{"formula": "cesium hexabromoselenate (Cs2SeBr6)", "sg": "Fm-3m", "case": "(001) in-plane biaxial strain of +1%", "xc": "PET-OMat-S (machine-learned potential)", "average volume per atom [Å^3/atom]": 39.1}
{"formula": "BaSrZr2O6", "sg": "P4/mmm", "xc": "revPBE", "remark": "doubtful: it includes the strain energy of another functional's geometry", "formation energy per atom [eV per atom]": -3.21}
{"formula": "BaGeCO", "sg": "R3m", "xc": "r2SCAN meta-GGA", "density of states within about 0.2 eV of the Fermi energy [states/eV per atom]": 1.242, "mean Fermi velocity ⟨vF⟩ [10⁵ m/s]": 1.508}
{"formula": "Hg2SeTe", "sg": "P-4m2", "case": "using the Cd2SeTe cell parameters", "xc": "DFT (PBEsol)", "remark": "doubtful", "elastic stiffness constant C44 [GPa]": 16.60, "Voigt-Reuss-Hill Poisson ratio ν_VRH": 0.394, "longitudinal wave velocity of the polycrystalline aggregate [km s⁻¹]": 2.867, "transverse sound velocity vt of the polycrystalline aggregate [km s⁻¹]": 1.198, "Debye temperature from elastic wave velocities [K]": 128.3}
{"formula": "chalcopyrite CuGaTe2", "sg": "I-42d", "xc": "PET-MAD-S 1.6+D3(BJ) (machine-learned potential)", "average volume per atom [Å^3/atom]": 26.9}
{"formula": "BaTiO2S", "sg": "Pmm2", "case": "(010) in-plane biaxial strain of -2.4%", "xc": "PBE0", "calculated bandgap energy [eV]": 3.24}
{"formula": "lithium nickel oxide (LiNiO2)", "sg": "Fd-3m", "xc": "DFT (PBE)", "net magnetization [μ_B/atom]": 0.25}
{"formula": "HgZnSe2", "sg": "P3m1", "xc": "DFT (PBEsol)", "wavenumber of the lowest-lying optical phonon at the Brillouin zone centre (negative if imaginary) [cm⁻¹]": 28.44}
{"formula": "GaAl6N7", "sg": "R3m", "case": "(0001) in-plane biaxial strain of +3%", "xc": "r2SCAN+D3(BJ)", "hole eff. mass (directional harmonic avg.) [m_0]": 0.726}
{"formula": "wurtzite GeC", "sg": "P63mc", "xc": "r2SCAN meta-GGA", "calculated density [g/cc]": 5.892, "mean nearest-neighbour distance [Å]": 1.976, "cell length a [Å]": 3.222, "c-axis length [Å]": 5.306, "shortest distance between germanium and a neighbouring atom [Å]": 1.976}
{"formula": "Hf3Cr2Al3", "sg": "P6_3/mcm", "xc": "MACE-MPA-0 (machine-learned potential)", "formation energy per atom [eV per atom]": -0.22}
{"formula": "Ga3P2N", "case": "sheet", "xc": "DFT-LDA", "calculated bandgap energy [eV]": 1.15}
{"formula": "Ti3SnO8", "sg": "C2/m", "case": "(001) in-plane biaxial strain of -1.2%", "xc": "DFT-LDA", "average volume per atom [Å^3/atom]": 10.5}
{"formula": "rock salt magnesium oxide", "case": "(111) in-plane biaxial strain of +1.5%", "xc": "r2SCAN meta-GGA", "remark": "without LO-TO splitting", "highest Γ-point phonon frequency [cm⁻¹]": 375, "experimental value": "unstrained MgO (rocksalt, Fm-3m): highest zone-centre phonon = 396.5 cm⁻¹ (single crystal, 295 K, infrared reflectance)"}
{"formula": "Pb2TiTaO6", "sg": "P4/mmm", "case": "[110] axis strained uniaxially by +1.6%", "xc": "SCAN", "density of states within about 0.2 eV of the Fermi energy [states/eV per atom]": 0.275, "degree of spin polarisation around EF [%]": 51.31}
{"formula": "Cu2Ta2O7", "sg": "C2", "xc": "DFT (PBE)", "remark": "doubtful", "hole eff. mass (directional harmonic avg.) [m_0]": 4.164}
{"formula": "IrPdGeSi", "sg": "Pm", "xc": "DFT-LDA", "density of states within about 0.2 eV of the Fermi energy [states/eV per atom]": 0.192}
{"formula": "MnFe7B4", "sg": "Cmm2", "case": "(001) in-plane biaxial strain of -1.2%", "xc": "DFT (PBEsol)", "density of states within about 0.4 eV of the Fermi energy [states/eV per atom]": 0.954, "degree of spin polarisation around EF [%]": 5.60, "maximum atom-resolved spin moment [Bohr magnetons]": 1.637, "E_strain [meV per atom]": 4.019, "average in-plane stress (tensile positive) [GPa]": -5.981}
{"formula": "LiMgPdSn", "sg": "F-43m", "xc": "r2SCAN meta-GGA", "wavenumber of the lowest-lying optical phonon at the Brillouin zone centre (negative if imaginary) [cm⁻¹]": 125.7}
{"formula": "CoNi3Si4", "sg": "Pm", "xc": "DFT (PBE)", "cell length a [Å]": 5.223, "unit-cell parameter b [Å]": 3.234, "c-axis length [Å]": 5.730, "calculated density [g/cc]": 5.960, "mean nearest-neighbour distance [Å]": 2.281, "conventional unit cell angle β [°]": 90.14}
{"formula": "rock salt lutetium monosulfide", "sg": "Fm-3m", "xc": "PET-OMAD-S (machine-learned potential)", "shear modulus (VRH average) [GPa]": 31.36, "isotropic Young's modulus in the Voigt–Reuss–Hill (VRH) scheme [GPa]": 86.35, "elastic stiffness constant C11 [GPa]": 244.4, "elastic stiffness constant C12 [GPa]": 52.88, "elastic stiffness constant C44 [GPa]": 11.39, "Voigt-Reuss-Hill Poisson ratio ν_VRH": 0.377}
{"formula": "Cu2NiSn", "sg": "Amm2", "case": "(001) in-plane biaxial strain of -2%", "xc": "DFT (PBEsol)", "density of states within about 0.2 eV of the Fermi energy [states/eV per atom]": 0.440, "E_strain [meV per atom]": 7.466, "average in-plane stress (tensile positive) [GPa]": -4.460}
{"formula": "fluorite-type barium fluoride", "xc": "DFT (PBE)", "calculated bandgap energy [eV]": 6.65, "experimental value": "band gap = 10.5 eV"}
{"formula": "CuAu-type InGaAs2", "case": "[110] axis strained uniaxially by +2%", "xc": "PET-OMat-S (machine-learned potential)", "average volume per atom [Å^3/atom]": 26.9}